{"compound": "BeHgSn₂As₄", "space_group": "I-42m, #121", "method": "r²SCAN", "remark": "without LO-TO splitting", "maximum zone-center phonon frequency (no LO-TO splitting) [cm^-1]": 482}
{"compound": "KCaAt₃", "space_group": "P6₃/mmc, #194", "method": "PET-MAD-S 1.6 (machine-learned potential)", "remark": "without LO-TO splitting", "maximum zone-center phonon frequency (no LO-TO splitting) [cm^-1]": 221}
{"compound": "Cd3ZnSe3Te", "space_group": "Cm", "system": "-1.5% uniaxial strain along [100]", "method": "HSE06", "remark": "without LO-TO splitting", "maximum zone-center phonon frequency (no LO-TO splitting) [cm^-1]": 195}
{"compound": "C54 TiGe2", "space_group": "Fddd", "system": "+2% biaxial strain in the (100) plane, other dimensions held", "method": "PET-OMat-S (machine-learned potential)", "remark": "without LO-TO splitting", "maximum zone-center phonon frequency (no LO-TO splitting) [cm^-1]": 264}
{"compound": "1T-palladium diselenide", "space_group": "P-3m1, #164", "system": "external pressure of 2 GPa", "method": "vdW-DF-C09", "remark": "without LO-TO splitting", "maximum zone-center phonon frequency (no LO-TO splitting) [cm^-1]": 232, "experiment": "PdSe2 (orthorhombic puckered pentagonal layered, Pbca) at ambient pressure: highest zone-centre phonon = 271.5 cm⁻¹ (300 K, Raman)"}
{"compound": "Ag₂CdGeS₄", "space_group": "I-42m, #121", "system": "+2% axial strain along [100] at fixed cross-section", "method": "HSE06", "remark": "without LO-TO splitting", "maximum zone-center phonon frequency (no LO-TO splitting) [cm^-1]": 371}
{"compound": "Cu₂Hg₂Sc₂TeS₅", "space_group": "P1, #1", "method": "r²SCAN", "remark": "without LO-TO splitting", "maximum zone-center phonon frequency (no LO-TO splitting) [cm^-1]": 355}
{"compound": "VRhZn", "space_group": "P4/nmm, #129", "system": "(001) plane strained biaxially by -1%", "method": "HSE06", "remark": "without LO-TO splitting", "maximum zone-center phonon frequency (no LO-TO splitting) [cm^-1]": 376}
{"compound": "SrGe₂Br₅Cl", "space_group": "Cm, #8", "method": "r²SCAN", "remark": "without LO-TO splitting", "maximum zone-center phonon frequency (no LO-TO splitting) [cm^-1]": 190}
{"compound": "PdNiIn₂", "space_group": "Fm-3m, #225", "method": "HSE06", "remark": "without LO-TO splitting", "maximum zone-center phonon frequency (no LO-TO splitting) [cm^-1]": 155}
{"compound": "ordered Sn₀.₆Si₀.₃Ge₀.₁", "space_group": "R3m, #160", "system": "+1% axial strain along [11-20] at fixed cross-section", "method": "MACE-MPA-0 (machine-learned potential)", "remark": "without LO-TO splitting", "maximum zone-center phonon frequency (no LO-TO splitting) [cm^-1]": 296}
{"compound": "GeSbTe3", "space_group": "P21/m", "method": "LDA", "remark": "without LO-TO splitting", "maximum zone-center phonon frequency (no LO-TO splitting) [cm^-1]": 184}
{"compound": "copper(I) tetracyanoborate", "space_group": "P-43m, #215", "method": "MACE-MPA-0 (machine-learned potential)", "remark": "without LO-TO splitting", "maximum zone-center phonon frequency (no LO-TO splitting) [cm^-1]": 2289}
{"compound": "VRhGe", "space_group": "F-43m, #216", "method": "HSE06", "remark": "without LO-TO splitting", "maximum zone-center phonon frequency (no LO-TO splitting) [cm^-1]": 266}
{"compound": "CsBe₄P₃", "space_group": "P4/mmm, #123", "system": "+2% axial strain along [100] at fixed cross-section", "method": "r²SCAN", "remark": "without LO-TO splitting", "maximum zone-center phonon frequency (no LO-TO splitting) [cm^-1]": 607}
{"compound": "Ti₃InN", "space_group": "Pm-3m, #221", "system": "(001) plane strained biaxially by +1%", "method": "r²SCAN", "remark": "without LO-TO splitting", "maximum zone-center phonon frequency (no LO-TO splitting) [cm^-1]": 608}
{"compound": "BiRhBr₆", "space_group": "C2, #5", "method": "rVV10", "remark": "without LO-TO splitting", "maximum zone-center phonon frequency (no LO-TO splitting) [cm^-1]": 228}
{"compound": "TiNH", "space_group": "F-43m, #216", "system": "sheared by +3% between the [001] and [110] axes", "method": "HSE03", "remark": "without LO-TO splitting", "maximum zone-center phonon frequency (no LO-TO splitting) [cm^-1]": 1232}
{"compound": "Sn4PbS2Se3", "space_group": "Imm2", "system": "at 3 GPa", "method": "GGA-PBEsol", "remark": "without LO-TO splitting", "maximum zone-center phonon frequency (no LO-TO splitting) [cm^-1]": 205}
{"compound": "Sb₃Te₂", "space_group": "R-3m, #166", "method": "WC", "remark": "doubtful: it relaxed to a cell whose proportions differ from the given one's by over 8%; without LO-TO splitting", "maximum zone-center phonon frequency (no LO-TO splitting) [cm^-1]": 152}
{"compound": "SrLu2S2H4", "space_group": "I4/mmm", "method": "HSE06", "remark": "without LO-TO splitting", "maximum zone-center phonon frequency (no LO-TO splitting) [cm^-1]": 1133}
{"compound": "Be2SnSiP4", "space_group": "I-4", "system": "+1% biaxial strain in the (001) plane", "method": "GGA-PBEsol", "remark": "without LO-TO splitting", "maximum zone-center phonon frequency (no LO-TO splitting) [cm^-1]": 609}
{"compound": "B19 VPt", "space_group": "Pmma, #51", "system": "uniaxially strained by +4.5% along [001]", "method": "GGA-PBEsol", "remark": "without LO-TO splitting", "maximum zone-center phonon frequency (no LO-TO splitting) [cm^-1]": 245}
{"compound": "ZnInNO", "space_group": "Pmc21", "method": "PBEsol+U+D4", "remark": "without LO-TO splitting", "maximum zone-center phonon frequency (no LO-TO splitting) [cm^-1]": 581}